Task: estimate the PET-OMat-S (machine-learned potential) result for Cu$_{3}$HfTi$_{2}$ (space group P$\bar{3}$m1, #164) (remark: without LO-TO splitting).
Answer: top optical phonon 219 cm⁻¹

Q: What does GGA-PBEsol give for α-O$_{4}$Sr$_{2}$V (space group I4/mmm, #139) (+3% biaxial strain in the (001) plane, other dimensions held) (remark: without LO-TO splitting)?
A: The top optical phonon is 516 cm⁻¹.
In the lab, unstrained O4Sr2V (tetragonal K2NiF4-type, I4/mmm) shows a highest zone-centre phonon of 612 cm⁻¹ (ceramic, 13 K, infrared reflectivity).

Q: What does GGA-PBEsol give for Al$_{5}$In$_{2}$P$_{7}$ (space group R3m, #160) (remark: without LO-TO splitting)?
A: The top optical phonon is 470 cm⁻¹.

Q: What does optB88-vdW give for Nb (space group Fddd, #70) (remark: without LO-TO splitting)?
A: The top optical phonon is 220 cm⁻¹.

Q: What does r2SCAN meta-GGA give for perovskite AlCTi$_{3}$ (remark: without LO-TO splitting)?
A: The top optical phonon is 693 cm⁻¹.

Q: What does MACE-MPA-0 (machine-learned potential) give for AuMoZr$_{2}$ (space group Fm$\bar{3}$m, #225) (on the lattice of Ti2MoAu) (remark: without LO-TO splitting)?
A: The top optical phonon is 251 cm⁻¹.

Q: What does SevenNet-0 (machine-learned potential) give for InN$_{6}$ScW$_{2}$ (space group Pm, #6) (remark: without LO-TO splitting)?
A: The top optical phonon is 828 cm⁻¹.

Task: estimate the GGA-PBEsol result for MnCoPtAl (space group F-43m) (remark: without LO-TO splitting).
Answer: top optical phonon 308 cm⁻¹

Q: What does HSE06 hybrid DFT give for BaF$_{6}$LiZn (space group P312, #149) (remark: without LO-TO splitting)?
A: The top optical phonon is 441 cm⁻¹.

Q: What does GGA-PBEsol give for Cd$_{4}$SnTe$_{5}$ (space group R3m, #160) (on the lattice of Cd4ZnTe5) (remark: without LO-TO splitting)?
A: The top optical phonon is 175 cm⁻¹.

Task: estimate the DFT-LDA result for Ta$_{3}$Tl (space group P4/mmm, #123) (at 4.5 GPa) (remark: without LO-TO splitting).
Answer: top optical phonon 192 cm⁻¹

Q: What does PET-OMat-S (machine-learned potential) give for LiNbO3-type LiO$_{3}$Ta (+3% uniaxial strain along [0001], other dimensions held) (remark: without LO-TO splitting)?
A: The top optical phonon is 868 cm⁻¹.

Task: estimate the PET-MAD-S 1.6 (machine-learned potential) result for rock-salt ScS (space group Fm-3m) (-2.25% uniaxial strain along [001]) (remark: without LO-TO splitting).
Answer: top optical phonon 373 cm⁻¹

Q: What does PET-OMat-S (machine-learned potential) give for Ti3HfCu2 (space group P4/mmm) (remark: without LO-TO splitting)?
A: The top optical phonon is 223 cm⁻¹.

Q: What does r2SCAN meta-GGA give for BaB2ZrS3O3 (space group P1) (remark: without LO-TO splitting)?
A: The top optical phonon is 1242 cm⁻¹.

Q: What does r2SCAN meta-GGA give for monoclinic AlNbO4 (space group C2/m) (remark: without LO-TO splitting)?
A: The top optical phonon is 935 cm⁻¹.

Task: estimate the MACE-MPA-0 (machine-learned potential) result for Ca$_{3}$MgO$_{4}$ (space group P$\bar{4}$3m, #215) (remark: without LO-TO splitting).
Answer: top optical phonon 438 cm⁻¹

Task: estimate the GGA-PBEsol result for CuInAl3GaO8 (space group R3m) (-1% biaxial strain in the (0001) plane) (remark: without LO-TO splitting).
Answer: top optical phonon 763 cm⁻¹

Task: estimate the MACE-MPA-0 (machine-learned potential) result for SnPb3S3Se (space group R3m) (remark: without LO-TO splitting).
Answer: top optical phonon 247 cm⁻¹

Q: What does GGA-PBEsol give for Ga$_{2}$La (space group I4$_{1}$/amd, #141) (remark: without LO-TO splitting)?
A: The top optical phonon is 240 cm⁻¹.

Q: What does GGA-PBEsol give for Ag$_{3}$BaGe (space group I4mm, #107) (remark: without LO-TO splitting)?
A: The top optical phonon is 194 cm⁻¹.

Q: What does HSE06 hybrid DFT give for Ag$_{2}$BeGeSeTe$_{3}$ (space group P1, #1) (+3% biaxial strain in the (001) plane, other dimensions held) (remark: without LO-TO splitting)?
A: The top optical phonon is 430 cm⁻¹.

Task: estimate the r2SCAN meta-GGA result for Au$_{3}$InSc$_{4}$ (space group R$\bar{3}$m, #166) (remark: without LO-TO splitting).
Answer: top optical phonon 220 cm⁻¹

Task: estimate the rev-vdW-DF2 result for Ca$_{3}$InN (space group Pm$\bar{3}$m, #221) (remark: without LO-TO splitting).
Answer: top optical phonon 281 cm⁻¹